Calculations on eitelite Na$_2$MgC$_2$O$_6$ with r2SCAN+D3 yield a lattice constant a of 4.911 Å and a c lattice constant of 16.118 Å. When Na2MgC2O6 (R-3) is measured, a = 4.938, c = 16.388 Å (298 K, synchrotron powder XRD).
Calculations on hcp Sc with r2SCAN+D4 yield a compressional wave velocity v$_p$ of 5.99 km s⁻¹, a transverse sound velocity of 3.53 km s⁻¹ and a Debye temperature of 399 K. In the lab, Sc (P63/mmc) shows a longitudinal speed of sound of 5.57 km/s (polycrystal, transducer transit time), a transverse speed of sound of 3.07 km/s and a Debye temperature of 345.3 K (α, 0 K, calorimetric).
Calculations on orthorhombic InBiBa$_2$S$_5$ in Cmc2$_1$, #36 with HSE06 yield a lattice constant a of 4.165 Å, a cell parameter along the b axis of 18.522 Å and a c lattice constant of 12.905 Å. In the lab, InBiBa2S5 (Cmc21) shows a = 4.253, b = 18.252, c = 12.685 Å (293 K, diffraction, on the paper's own axes).
With LDA, we obtain for rhombohedral Ca$_2$N in R$\bar{3}$m, #166 a C33 of 60.7 GPa, a C44 of 3.8 GPa and a C66 of 40.0 GPa.
Calculations on tetragonal K2 Se6 Sn2 Zn1 in P4/ncc with PBE yield a ΔE$_f$ of -0.73 eV/atom.
Calculations on infinite-layer NiLaO$_2$ with vdW-DF-cx yield a ΔE$_f$ of -2.31 eV/atom.
Calculations on L12 In$_3$Yb with LDA yield a volume of 22.6 Å³ per atom. Experimentally, it has a volume of 24.60 Å³/atom (diffraction).
Calculations on marokite (Mn$_2$CaO$_4$) with B3LYP yield a ΔE$_f$ of -2.49 eV/atom.
Calculations on monoclinic CePO$_4$ with LAK yield a volume of 12.8 Å³ per atom. As measured, it has a volume of 12.50 Å³/atom (diffraction).
With B3LYP, we obtain for orthorhombic SnGa$_2$GeS$_6$ in Fdd2, #43 a ΔE$_f$ of -0.58 eV/atom.
With revPBE+D3, we obtain for rhombohedral Ni$_3$TeO$_6$ in R3, #146 (remark: D3 may have made this false) a compressional wave velocity v$_p$ of 6.58 km s⁻¹, a transverse sound velocity of 3.38 km s⁻¹ and a Debye temperature of 515 K.
Calculations on rock salt KBr in Fm$\bar{3}$m, #225 with r2SCAN+rVV10 yield a ν$_{TO}$(Γ) of 125 cm⁻¹. In experiments on KBr (Fm-3m), the zone-centre TO phonon is 119 cm⁻¹ (NaCl structure, electric-field-induced Raman).
Calculations on Heusler AlNbNi$_2$ with PBE yield a volume of 13.5 Å³ per atom.
With SCAN, we obtain for ScAlO3 perovskite in Pnma a calculated band gap of 5.19 eV.
With HSE06, we obtain for C14 ZrAl2 in P63/mmc a lattice constant a of 5.277 Å and a c lattice constant of 8.719 Å. As measured, it has a = 5.275, c = 8.736 Å (C14).
With PBE+D3, we obtain for cubic NbKO$_3$ in Pm$\bar{3}$m, #221 a shear modulus (isotropic average) of 118 GPa, a Young's modulus of a randomly oriented polycrystal of 291 GPa, an orientation-averaged Poisson's ratio of 0.235, a C11 of 402 GPa, a C12 of 73.3 GPa and a C13 of 73.3 GPa. In experiments on it, the C11 is 255 GPa (cubic perovskite) and the C12 is 80 GPa (cubic perovskite).